We ran r²SCAN+rVV10 on MnGa₄ (Im-3m, no. 229) and found that its μ_spin(Mn) is 1.85 μ_B. When it is measured, the ordered moment is 0.8 μB (for Mn, at 1.5 K, by neutron powder diffraction, on a polycrystal).

We ran G₀W₀@HSE06 on KTaO3 (Pm-3m) (on the r2SCAN structure) and found that its calculated energy band gap is 4.3 eV. As measured, it has a band gap of 3.42 eV.